Calculated properties

* Ni: DFT-LDA density of states within about 0.2 eV of the Fermi level 1.694 states/eV per atom, mean Fermi velocity 2.799 10⁵ m/s, spin polarisation near the Fermi level -78.51 %, largest spin moment on one atom 0.627 μB, Drude plasma energy (mean over directions) 7.188 eV, resistivity times mean free path, ρλ (mean over directions) 3.830 10⁻¹⁶ Ω m² [experiment: ordered moment = 0.62 μB (for Ni, neutron scattering), plasma energy = 4.88 eV (Drude fit by eye to infrared optical constants); Ni (Fm-3m): product of resistivity and mean free path = 18.3 10⁻¹⁶ Ω m² (film, 295 K, by Fuchs' model, Fuchs-Sondheimer fit of resistivity against thickness)]
* Ba2ScNbO6 (space group Pmm2): GGA-PBEsol lattice constant a 4.084 Å, lattice constant b 8.224 Å, lattice constant c 4.137 Å, density 6.076 g/cm³, mean distance to the nearest neighbour 2.138 Å, longest distance from O to its first shell of neighbours 2.187 Å